Computed values

r2SCAN-L predicts that ordered In₀.₄Al₀.₆As₀.₈Sb₀.₂ (Cm) has a m_e* of 0.08 m_e.

GGA-PBEsol predicts that D03 Fe₃Ga (at 4 GPa) has a volume of 11 Å3/atom. In the lab, Fe3Ga (Pm-3m) at ambient pressure shows a volume of 12.67 Å³/atom (diffraction).

DFT-LDA gives ordered Cs₀.₄Li₀.₆I (C2/m) (at 8 GPa) a computed energy gap of 3.1 eV.

PET-OMat-S (machine-learned potential) predicts that FeNi₄ (Immm) (-1.5% biaxial strain in the (100) plane) has a volume of 11 Å3/atom.

LC-ωPBE gives SiC (Imm2) (+1.6% biaxial strain in the (100) plane, other dimensions held) a computed minimum direct energy gap of 7.777 eV. Experiment gives unstrained SiC (3C, F-43m) a smallest direct gap of 5.8 eV (X5v-X1c critical point transition, assigned with band calculation, reflectivity).

DFT-LDA gives Li₃AsSe₄ (P-43m) a computed energy gap of 0.0 eV.

PET-OMAD-S (machine-learned potential) predicts that ZrIr₂In (Fm-3m) (remark: doubtful: the cell is unstable against strain in DFT) has a C11 of 103.9 GPa, a C12 of 244.9 GPa and a C44 of 101.9 GPa.

HSE gives ZnTlAlSeS₂Te (P1) a volumetric mass density of 5.108 g/cc, a nearest-neighbor distance averaged over all atoms of 2.398 angstrom, a lattice parameter a of 5.519 angstrom, a b-axis lattice constant of 5.662 angstrom, a c-axis length of 6.948 angstrom and a mean interatomic distance between selenium and its 3 nearest neighbouring atoms of 2.528 angstrom.

PET-OMat-S (machine-learned potential) predicts that KLi₂BP₂ (I4/mmm) has a volume of 21 Å3/atom.

GGA-PBEsol predicts that YScInN3 (Imm2) has a minimum optical phonon frequency ω_min at the Γ point (imaginary modes negative) of 118.9 cm^-1, an average high-frequency dielectric constant of 9.545 and a polarization-averaged long-wavelength refractive index of 3.089.

Stillinger-Weber (force field) predicts that Cd4SSe3 (Pm) (+1.6% biaxial strain in the (001) plane, other dimensions held) (remark: without LO-TO splitting) has a highest Γ-point phonon frequency of 346 cm^-1.

r²SCAN predicts that Ag₂Ga₂GeO₆ (C2/m) (at 6 GPa) (remark: without LO-TO splitting) has a highest Γ-point phonon frequency of 677 cm^-1.